First-principles data

Compound & Symmetry & Case & Functional & Remark & Result & observed \\
\hline
Sc2NbB6 & P6/mmm, No. 191 & - & DFT (LDA) & - & theoretical band gap 0.00 eV & - \\
Ta3NbFe4Co4Ga4 & P-43m, No. 215 & at 4 GPa & DFT (PBEsol) & - & cell parameter a 5.828 Å; crystal density 11.52 g/cm^3; ⟨dNN⟩ 2.522 Å; shortest Ta–neighbor distance in the first coordination shell 2.522 Å; maximum distance from Ta to its first-shell neighbors 2.524 Å; change in cell volume -1.639 % & - \\
NaNiTl2F6 & I4/mmm & on the lattice of NaPdTl2F6 & DFT (r2SCAN) & - & largest atomic spin magnetic moment 0.882 Bohr magnetons & - \\
Nb3W4Mo & P4/mmm, No. 123 & -1% uniaxial strain along [110] & DFT (r2SCAN) & - & cell parameter a 3.202 Å; lattice parameter c 12.91 Å; crystal density 13.93 g/cm^3; ⟨dNN⟩ 2.756 Å; shortest Mo–neighbor distance in the first coordination shell 2.734 Å; maximum distance from Mo to its first-shell neighbors 2.762 Å & - \\
Pt7GeSi6 & P4/mmm & - & DFT (PBEsol) & - & crystal density 13.12 g/cm^3; ⟨dNN⟩ 2.603 Å; cell parameter a 3.045 Å; lattice parameter c 21.94 Å; mean first-shell distance at the Pt site 2.722 Å & - \\
ordered Si1.5Sn0.5C & P3m1, No. 156 & - & DFT (PBEsol) & - & B0 125 GPa & - \\
chlorine (Cl) & Pbca, No. 61 & - & rVV10 & doubtful: it relaxed to a cell whose proportions differ from the given one's by over 8% & V/N 26.3 Å³ per atom & Cl (Cmce): volume = 28.86 Å³/atom (113 K, diffraction) \\
Fe2CoPd9 & P4/mmm & - & DFT (PBEsol) & - & V/N 13.9 Å³ per atom & - \\
La3NiN3 & P4/mmm, No. 123 & - & vdW-DF-C09 & - & formation enthalpy -1.50 eV/atom & - \\
MnAu2Ga & Fm-3m, No. 225 & on the lattice of MnRh2Ga & OFR2 & - & density of states within about 0.2 eV of the Fermi energy 0.317 states/eV per atom; average band velocity magnitude at EF 9.016 10⁵ m/s; spin polarization around the Fermi energy -11.84 %; largest atomic spin magnetic moment 3.549 Bohr magnetons & - \\
LuBiC3N6 & R3, No. 146 & +2% biaxial strain in the (0001) plane, other dimensions held & DFT (PBEsol) & - & theoretical band gap 2.60 eV & - \\
IrAlCl6 & C2/m & - & rev-vdW-DF2 & - & V/N 22.2 Å³ per atom & - \\
Cd5MgSe4Te2 & P3m1, No. 156 & -0.8% uniaxial strain along [11-20] & hybrid DFT (HSE06) & - & theoretical band gap 1.03 eV & - \\
Mg4Ir4Ga2SiGe & I4mm, No. 107 & - & PET-OMat-S (machine-learned potential) & - & elastic constant C44 32.64 GPa; VRH Poisson's ratio 0.305; longitudinal sound velocity vl (polycrystalline) 4.448 km/s; S-wave velocity of the polycrystalline material 2.355 km/s; θD from the mean sound velocity 301.7 K & - \\
Hf3InO & Cmcm, No. 63 & - & DFT (r2SCAN) & - & V/N 17.6 Å³ per atom & - \\
HfZrS2Se2 & P3m1, No. 156 & - & N12 & doubtful: it includes the strain energy of another functional's geometry & total energy with respect to the Cm-ordered phase 0.329 meV/atom & - \\
Cu2AuGaSe4 & I-42m, No. 121 & +1% biaxial strain in the (100) plane & vdW-DF2 & doubtful: the average over energy may be far from the value at the Fermi level itself, and can even change the other way & density of states within about 0.2 eV of the Fermi energy 0.622 states/eV per atom & - \\
ordered Sn0.5Si6.5Pb & P-42m, No. 111 & -1.2% biaxial strain in the (001) plane & DFT (r2SCAN) & - & V/N 22.6 Å³ per atom & - \\
SrMnWO6 & P312, No. 149 & - & hybrid DFT (HSE06) & - & theoretical band gap 3.75 eV & - \\
Ca3Sc2O6 & I4/mmm, No. 139 & - & hybrid DFT (HSE06) & - & theoretical band gap 4.42 eV & - \\
Ti5Mo3 & P4/mmm, No. 123 & - & PET-OMat-S (machine-learned potential) & - & V/N 16.4 Å³ per atom & - \\
W2FeB2 & P4/mbm, No. 127 & +1.5% uniaxial strain along [001] & DFT (PBEsol) & - & mean ε_trans -0.529 % & - \\
In2Ga3As2Bi3 & Imm2 & on the lattice of In2Ga3As2Sb3 & DFT (PBEsol) & - & density of states within about 0.2 eV of the Fermi energy 0.092 states/eV per atom & - \\
half-Heusler ErNiBi & - & - & HISS & - & magnetic moment 1.00 μB/atom & - \\
Ba4Li8SnBiAs6 & I-42m, No. 121 & - & GAM & - & V/N 24.7 Å³ per atom & - \\
zinc diphosphide (ZnP2) & Pna2_1, No. 33 & at 20 GPa & hybrid DFT (HSE06) & - & electron effective mass m* 0.41 m0 & - \\
potassium tetrafluoromanganate(II) (K2MnF4) & I4/mmm, No. 139 & - & LDA+U & - & magnetic moment 0.71 μB/atom & - \\
barium cuprate (BaCuO2) & Cmmm, No. 65 & +0.8% uniaxial strain along [010] & DFT (PBEsol) & - & V/N 14.9 Å³ per atom & - \\
NaSbV4O12 & P-1, No. 2 & +3% biaxial strain in the (001) plane & DFT (r2SCAN) & doubtful & hole eff. mass (directional harmonic avg.) 5.441 m0 & - \\
AgZn2GaO4 & Aem2, No. 39 & - & DFT (r2SCAN) & doubtful & hole eff. mass (directional harmonic avg.) 2.127 m0 & - \\
ZrTi2SnS8 & P2, No. 3 & on the lattice of ZrTi2SnSe8 & HSE06+D3(BJ) & - & theoretical band gap 0.89 eV & - \\
SnZnS2 & P63mc & - & rev-vdW-DF2 & - & electron effective mass m* 0.47 m0 & - \\